crystal & space group & case & functional & remark & result & expt. \\
\hline
Ge7S5SeTe & R3m & - & HSE06 hybrid DFT & - & computed band gap 0.49 eV & - \\
trigonal HfPtSSe₃ & P3m1 & - & r2SCAN+D3(BJ) & - & volume 22.9 Å³/atom & - \\
LiSeO3F & C2/m & - & HSE06+D3(BJ) & without LO-TO splitting & top optical phonon 1042 cm-1 & - \\
rhombohedral KNa₂Au₃SbP & R3m & - & r2SCAN meta-GGA & - & mean electron mass 0.16 m_e & - \\
tetragonal ZrAgZnIn & P4mm & - & DFT (PBEsol) & - & volume 18.3 Å³/atom & - \\
monoclinic barium molybdate & P2₁/m & - & HSE06 hybrid DFT & - & computed smallest direct gap 5.559 eV & BaMoO4 (scheelite, I41/a): optical gap = 4.3 eV (powder, solid-state synthesis at 900 C, crystallite size 154 nm, UV-Vis absorption) \\
rhombohedral SiSb₂S₄ & R3̄m & - & DFT-LDA & doubtful: it includes the strain energy of another functional's geometry & energy of formation -0.34 eV/atom & - \\
orthorhombic ordered Rb₀.₆Li₀.₄I & Immm & - & HSEsol & - & computed band gap 4.35 eV & - \\
orthorhombic ordered In₀.₂₅Ga₀.₇₅As₀.₅Sb₀.₅ & Amm2 & 4 GPa & r2SCAN meta-GGA & - & volume 25.6 Å³/atom & - \\
monoclinic Ba₂SrMg₂Sb₄ & C2/m & - & PET-OMAD-S (machine-learned potential) & - & bulk modulus 33 GPa & - \\
tetragonal CaCu₃B & P4mm & using the CaPd₃B cell parameters & HSE06 hybrid DFT & - & computed band gap 0.00 eV & - \\
rhombohedral ordered Si₀.₅Ge₀.₃Sn₀.₂ & R3m & - & PET-OMat-S (machine-learned potential) & - & energy of formation 0.10 eV/atom & - \\
cubic ScTiMn₄ & F4̄3m & (111) biaxial strain, ε = -2% & mBEEF & doubtful & density of states within about 0.2 eV of the Fermi level 0.778 states/eV per atom; spin polarisation near the Fermi level 34.84 %; largest spin moment on one atom 2.018 μB & - \\
rhombohedral BaPdAu₂ & R3̄m & - & DFT (PBEsol) & without LO-TO splitting & top optical phonon 179 cm-1 & - \\
K2PtS2 & Cmc21 & - & r2SCAN meta-GGA & - & volume 24.9 Å³/atom & K2PtS2 (Immm): volume = 23.82 Å³/atom (diffraction) \\
rhombohedral ordered Ge₀.₂₅Si₀.₇₅ & R3̄ & (0001) biaxial strain, ε = +1% & DFT (PBEsol) & - & density of states within about 0.2 eV of the Fermi level 0.149 states/eV per atom; energy relative to the unstrained cell 2.018 meV/atom; mean in-plane stress, positive in tension 1.700 GPa & - \\
rhombohedral gadolinium oxyfluoride & - & - & PBEsol+SOC & - & largest spin moment on one atom 6.743 μB; largest orbital moment on one atom, in size 0.014 μB & - \\
orthorhombic V₅Pd & Cmmm & - & DFT (PBEsol) & - & lowest optical phonon at the zone centre (negative if imaginary) 141.4 cm⁻¹ & - \\
Ti3Au & I4/mmm & - & TPSS & - & density of states within about 0.2 eV of the Fermi level 1.399 states/eV per atom & - \\
tetragonal TiNbMo₆ & P4/mmm & - & rev-vdW-DF2 & - & volume 15.8 Å³/atom & - \\
tetragonal PbGeO₄ & I4₁md & - & r2SCAN meta-GGA & - & volume 11.7 Å³/atom & - \\
orthorhombic HfTa₂C₂ & Immm & - & HSE06 hybrid DFT & - & elastic Debye temperature 463.7 K & - \\
hexagonal Hf₄AlPC₂ & P6̄m2 & using the Hf₄InPC₂ cell parameters & r2SCAN meta-GGA & - & mean distance to the nearest neighbour 2.448 Å; mean distance from the Al site to its 12 nearest neighbours 3.216 Å & - \\
Ba2SeH2 & I4/mmm & +0.5% biaxial strain in the (100) plane & HISS & - & lowest optical phonon at the zone centre (negative if imaginary) 72.41 cm⁻¹ & - \\